PBEsol+D3 gives CsAgMgTe2 (I-4m2) a cell volume per atom of 31.5 Å3/atom.
mBEEF gives CsNaPdO2 (C2/m) a cell volume per atom of 20.5 Å3/atom.
HSE gives orthorhombic ordered Mo₀.₅W₀.₅O₃ (Pma2) a cell volume per atom of 14.0 Å3/atom.
SevenNet-0 (machine-learned potential) predicts that trigonal Ta₅W (P3̄m1) has a cell volume per atom of 17.8 Å3/atom.
r²SCAN predicts that Y3Ru2Ni (P4/mmm) (+1% biaxial strain in the (110) plane) has a cell volume per atom of 19.6 Å3/atom.
HSE06+D3 gives trigonal TeAsBr (P3m1) a cell volume per atom of 28.7 Å3/atom.
rVV10 predicts that Sb2SSeTe (P21/m) (+2% biaxial strain in the (010) plane) has a cell volume per atom of 30.8 Å3/atom.
MACE-MPA-0 (machine-learned potential) predicts that rhombohedral Mg₇S₂Se₃Te₂ (R3m) (under biaxial strain of -1% in the (0001) plane) has a cell volume per atom of 27.6 Å3/atom.
HSE03 predicts that monoclinic ordered Zn₁.₅Cd₀.₅OS (C2) (under biaxial strain of +2% in the (001) plane) has a cell volume per atom of 16.8 Å3/atom.
Measurements on CaTe (Fm-3m) find a volume of 31.93 Å³/atom (diffraction). HSE gives rock-salt CaTe (Fm3̄m) a cell volume per atom of 32.5 Å3/atom.
SevenNet-0 (machine-learned potential) gives tetragonal Hf₂CO (P4/nmm) a cell volume per atom of 12.1 Å3/atom.
Experiment gives unstrained BeO (P63mc) a volume of 6.90 Å³/atom (diffraction). CHGNet 0.3.0 (machine-learned potential) gives wurtzite BeO (P6₃mc) (-1% [11̄00] uniaxial strain) a cell volume per atom of 7.0 Å3/atom.
HISS predicts that tetragonal Ir₅Ni (P4/mmm) has a cell volume per atom of 13.3 Å3/atom.
HSE gives cubic RhPt (Pm3̄m) a cell volume per atom of 14.6 Å3/atom.
GGA-PBEsol predicts that Ti2TaSi3 (P2/m) has a cell volume per atom of 14.5 Å3/atom.
OFR2 gives rhombohedral AlBAsSb (R3m) a cell volume per atom of 21.1 Å3/atom.
rigid-ion Morse (force field) gives Sr3CaSiGeO8 (C2) a cell volume per atom of 15.5 Å3/atom.
Experimentally, unstrained GaNbO4 (C2) has a volume of 12.59 Å³/atom (diffraction). r2SCAN+D3(BJ)-ATM predicts that GaNbO4 (C2/m) (-0.75% biaxial strain in the (001) plane) has a cell volume per atom of 12.3 Å3/atom.
r2SCAN+rVV10 predicts that monoclinic Sn₂TiSe₆ (C2/m) has a cell volume per atom of 25.2 Å3/atom.
DFT-LDA predicts that orthorhombic La₂AlSi₂ (Immm) has a cell volume per atom of 22.5 Å3/atom.
r²SCAN predicts that rhombohedral Rh₂Cu₃ (R3̄m) (under biaxial strain of +1% in the (0001) plane) has a cell volume per atom of 12.7 Å3/atom.
r²SCAN predicts that tetragonal V₂WIn (P4/mmm) has a cell volume per atom of 15.8 Å3/atom.
In experiments on SiSe2 (Ibam), the volume is 28.25 Å³/atom (diffraction). rVV10 predicts that SiSe2 (Ibam) (remark: doubtful: it relaxed to a cell whose proportions differ from the given one's by over 8%) has a cell volume per atom of 28.1 Å3/atom.
r²SCAN predicts that tetragonal ordered Ge₀.₁₂₅Si₀.₈₇₅ (I4̄2m) (under biaxial strain of +2% in the (001) plane) has a cell volume per atom of 20.9 Å3/atom.
r²SCAN predicts that rhombohedral La₂CaTiO₆ (R3̄) has a cell volume per atom of 13.7 Å3/atom.
r2SCAN+rVV10 predicts that Zr2S2SeTe (P3m1) has a cell volume per atom of 25.5 Å3/atom.
HSE06+D3(BJ) predicts that F (I4/m) has a cell volume per atom of 20.2 Å3/atom.
LAK predicts that CaLu2AlO (P4/mmm) has a cell volume per atom of 20.6 Å3/atom.
r2SCAN0 gives Ba2SeTe (P4/mmm) a cell volume per atom of 40.2 Å3/atom.
PET-OMAD-S (machine-learned potential) predicts that tetragonal AuAg₅ (P4/mmm) has a cell volume per atom of 16.6 Å3/atom.
r²SCAN predicts that orthorhombic LaSrPdAg (Amm2) has a cell volume per atom of 28.3 Å3/atom.
r²SCAN predicts that MgTiZnGa (Pmmm) has a cell volume per atom of 16.0 Å3/atom.